DFT results

Cs2Te2 (Pbam), (010) facet by r2SCAN → IP 2.91 eV
SnGeTe3 (P-31m), (0001) facet by r2SCAN+rVV10 → surface energy σ 0.17 J m-2
CaMg2P2 (P-3m1), (10-12) facet by r2SCAN → surface energy σ 0.88 J m-2
BaCaCoN2 (C2/m) by Boltzmann equation in r2SCAN (remark: without scattering by spins) → ratio of maximum to minimum directional lattice thermal conductivity at 300 K from the Boltzmann transport equation with the r2SCAN functional 1.71, smallest principal value of the lattice thermal conductivity tensor at 300 K from the Boltzmann transport equation with r²SCAN 3.52 W/(m K), isotropic average of the lattice thermal conductivity tensor at 300 K (Boltzmann transport, r2SCAN meta-GGA) 4.84 W/(m K)
MgCr4Se8 (F-43m) by time-dependent r2SCAN → main peak position of the TDDFT energy-loss function 19.5 eV
Cu2AlBSe4 (I-4) by AMSET without the carriers' screening of phonons (r2SCAN's bands fitted to HSE06's, with spin-orbit coupling) → p-type carrier mobility at 600 K computed with AMSET 36 cm²/Vs, AMSET-calculated p-type power factor maximized over carrier concentration at 600 K 19.6 μW/(cm K²), Seebeck coefficient calculated with AMSET at 600 K and a hole concentration of 10¹⁹ cm⁻³ 415 uV/K, figure of merit zT at 600 K and optimal hole doping, using an assumed value of κ_l 0.68, AMSET-calculated p-type mobility at 600 K along the axis with the second-highest mobility 33 cm²/Vs, hole POP scattering rate at 600 K (undoped crystal) 59.4 per ps
V2AlC MAX phase (P63/mmc) by phonons alone in r2SCAN, at 300 K → r2SCAN electron mean free path at 300 K, including any spin-orbit correction 7.0 nm, ρ_ph(300 K) 18.59 μΩ-cm [observed: resistivity = 25 μΩ cm (300 K)]
BaW3O10 (P21/c) by r2SCANh → calculated minimum vertical gap between the valence and conduction bands 4.12 eV, calculated E_g^SOC 4.07 eV, mass per unit volume 7.20 g/cm3, ΔE vs. competing phases 14 meV/atom
Ba3Si2B6O16 (P-1) by TASK → calculated energy difference ΔE_g between the smallest direct and fundamental band gaps in TASK 0.03 eV
L21 Cu2HfAl by the Boltzmann equation for a metal (on r2SCAN's electron-phonon coupling, with PBEsol's spin-orbit correction) → r2SCAN electron mean free path at 300 K, including any spin-orbit correction 9.1 nm, phonon contribution to the electrical resistivity at 300 K at the r2SCAN level, with any spin-orbit coupling (SOC) correction included 13.11 μΩ-cm, r2SCAN resistivity of a square wire of width 8 nm at 300 K, including any spin-orbit correction 22.8 μΩ-cm, r2SCAN Drude scattering time τ of electrons at 300 K, including any SOC correction 11.1 fs, ρ_max/ρ_min over directions (r2SCAN, SOC-corrected where applicable) 1.00, minimum over directions of the phonon-limited resistivity ρ at 300 K (r2SCAN, with SOC correction if any) 13.11 μΩ-cm
Hf2TiN (Immm) by G₀W₀@r2SCAN → hot-electron lifetime at 2 eV (G0W0) 4.0 fs, inelastic mean free path (IMFP) of 2 eV electrons from G₀W₀ 1.4 nm, inelastic mean free path (IMFP) of 5 eV electrons from G₀W₀ 0.4 nm, τ_h at 2 eV (G₀W₀) 3.5 fs, inelastic mean free path (IMFP) of 2 eV holes from G₀W₀ 1.01 nm
magnesium aluminium oxide spinel (Fd-3m), temperature: 300 by Boltzmann equation in the hybrid HSE06 → orientationally averaged κ_ph at T = 300 K from the BTE with HSE06 force constants 36.05 W/(m K), smallest eigenvalue of κ_lat (HSE06, phonon BTE, T = 300 K) 36.05 W/(m K), κ_L anisotropy (max/min) at 300 K from the HSE06 phonon BTE 1.00, mean relative phonon linewidth at 300 K (BTE, HSE06) 0.79 %, relative coherence contribution to the lattice thermal conductivity at 300 K (BTE, HSE06) 3.47 % [observed: thermal conductivity = 0.15 W/(cm K) (spinel, single crystal, 298 K)]